## PbMgSSe (P4/mmm, tetragonal)
MACE-MPA-0 (machine-learned potential) results
volume: 24.8 Å³ per atom

## SrPbSnTiO6 (I-4, tetragonal)
DFT-LDA results
lattice constant a: 5.538 Å
lattice constant c: 7.971 Å
density: 7.572 g/cm³
mean distance to the nearest neighbour: 2.078 Å
shortest distance from O to its first shell of neighbours: 1.940 Å
longest distance from O to its first shell of neighbours: 2.037 Å

## TiTaN2 (P3m1, trigonal), (0001) biaxial strain, ε = +0.8%
r2SCAN meta-GGA results
density of states within about 0.2 eV of the Fermi level: 0.664 states/eV per atom
mean Fermi velocity: 2.856 10⁵ m/s
energy relative to the unstrained cell: 1.252 meV/atom
mean in-plane stress, positive in tension: 2.280 GPa

## CoNi2Si6 (I4/mmm)
WC+SOC results
density of states within about 0.2 eV of the Fermi level: 0.165 states/eV per atom

## B2 PdCu (Pm-3m)
r2SCAN+rVV10 results
Poisson's ratio (Hill average): 0.365

## ErTb2FeP2 (Pnma, orthorhombic)
DFT (PBE) results
lattice constant a: 10.86 Å
lattice constant b: 3.984 Å
lattice constant c: 11.17 Å

## Zn2STe (R3m, rhombohedral), +2.25% [0001] uniaxial strain
MACE-MPA-0 (machine-learned potential) results
lowest optical phonon at the zone centre (negative if imaginary): 52.86 cm⁻¹

## hexagonal boron nitride, uniaxial ε_[1-100] = -3%, ε⊥ = 0
GW (G0W0 from PBE) results
calculated band gap: 5.25 eV
experimental value: unstrained BN (hexagonal (α-BN), P63/mmc): band gap 6.0 eV (approximate)

## TaVCo6 (P-6m2, hexagonal)
SevenNet-l3i5 (machine-learned potential) results
volume: 11.5 Å³ per atom

## Fe3Au3O8 (R32, rhombohedral)
DFT (PBE) results
remark: doubtful
formation energy: -0.44 eV per atom

## BaCaHfTiO6 (I-4, tetragonal), external pressure of 5 GPa
DFT-LDA results
volume: 12.1 Å³ per atom

## GaAl5P6 (Cm, monoclinic)
GW (G0W0 from PBE) results
calculated band gap: 2.63 eV

## GeSi7 (P-4m2)
DFT (PBEsol) results
bulk modulus: 91 GPa

## Ba2ZrSnO6 (P4/mmm, tetragonal), -0.5% [100] uniaxial strain
r2SCAN meta-GGA results
volume: 14.5 Å³ per atom

## hafnium titanate (Pmc2_1, orthorhombic), under biaxial strain of +1.5% in the (100) plane, other dimensions fixed
r2SCAN meta-GGA results
hole mass (harmonic mean over directions): 2.572 m_e
energy relative to the unstrained cell: 4.460 meV/atom
mean in-plane stress, positive in tension: 2.857 GPa

## MoVS4 (P-6m2, hexagonal), external pressure of 2 GPa
r2SCAN meta-GGA results
density of states within about 0.2 eV of the Fermi level: 0.133 states/eV per atom
spin polarisation near the Fermi level: -66.36 %
largest spin moment on one atom: 0.963 μB

## ScGaSi2O7 (C2, monoclinic), constrained to the ScInSi2O7 lattice
DFT (PBEsol) results
electron effective mass: 0.56 electron masses

## PbFeO3 (Pm-3m, cubic)
r2SCAN meta-GGA results
density of states within about 0.2 eV of the Fermi level: 0.184 states/eV per atom
spin polarisation near the Fermi level: 12.50 %
largest spin moment on one atom: 3.351 μB
experimental value: PbFeO3 (charge-ordered orthorhombic perovskite superstructure, Cmcm): ordered moment 3.8 μB (for Fe, 2 K, neutron powder diffraction)

## TaNb3S8 (P2/m), -1% biaxial strain in the (001) plane
PBE+D3(BJ) results
lattice constant a: 5.697 Å
lattice constant b: 3.292 Å
lattice constant c: 12.07 Å
density: 5.320 g/cm³
mean distance to the nearest neighbour: 2.459 Å
shortest distance from S to its first shell of neighbours: 2.454 Å

## cesium lead iodide dibromide (P4/mmm, tetragonal), constrained to the CsPbICl2 lattice
DFT (PBE) results
calculated smallest direct gap: 1.016 eV

## Mg4Zn3O7 (R-3m, rhombohedral)
DFT (PBE) results
hole mass (harmonic mean over directions): 1.286 m_e

## aluminium vanadate (I-4m2, tetragonal), under biaxial strain of +1% in the (100) plane, other dimensions fixed
DFT (PBEsol) results
hole mass (harmonic mean over directions): 1.979 m_e

## CaSrZr2O6 (P4/mmm, tetragonal)
DFT (PBEsol) results
volume: 14.0 Å³ per atom

## NbWV2O8 (Cmm2, orthorhombic), spin polarization neglected
DFT-LDA results
density of states within about 0.4 eV of the Fermi level: 0.572 states/eV per atom

## zinc-blende tin carbide (F-43m, cubic)
RPBE+SOC results
calculated band gap: 0.81 eV

## inverse perovskite Ba3PbO
DFT (PBEsol) results
lattice constant a: 5.437 Å
density: 6.562 g/cm³
mean distance to the nearest neighbour: 2.944 Å
shortest distance from Pb to its first shell of neighbours: 3.845 Å
longest distance from Pb to its first shell of neighbours: 3.845 Å
experimental value: a = 5.459 Å (antiperovskite)

## LiAlTi2O6 (Pmm2)
r2SCAN meta-GGA results
remark: doubtful
electron effective mass: 2.95 electron masses

## GeBi4Te7 (P-3m1, trigonal)
DFT-LDA results
electron effective mass: 0.11 electron masses
experimental value: electron mass 0.27 m_e (conductivity mass, strongly degenerate n-type, reflectivity)

## cubic perovskite LAO, (111) biaxial strain, ε = +2%
DFT (PBEsol) results
remark: without LO-TO splitting
highest zone-center phonon: 640 cm⁻¹

## MgCdAl4O8 (F-43m, cubic), (001) biaxial strain, ε = +1.5%
DFT (PBE) results
density: 4.229 g/cm³
mean distance to the nearest neighbour: 1.950 Å
shortest distance from Cd to its first shell of neighbours: 2.105 Å
longest distance from Cd to its first shell of neighbours: 2.105 Å
strain normal to the (001) plane: -1.833 %

## Hf2SnSiO8 (I-4m2), +2% biaxial strain in the (100) plane
SevenNet-l3i5 (machine-learned potential) results
volume: 12.5 Å³ per atom

## InNaO (P4/mmm, tetragonal), (001) biaxial strain, ε = -0.75%
CHGNet 0.3.0 (machine-learned potential) results
energy relative to the unstrained cell: 0.614 meV/atom
mean in-plane stress, positive in tension: -0.809 GPa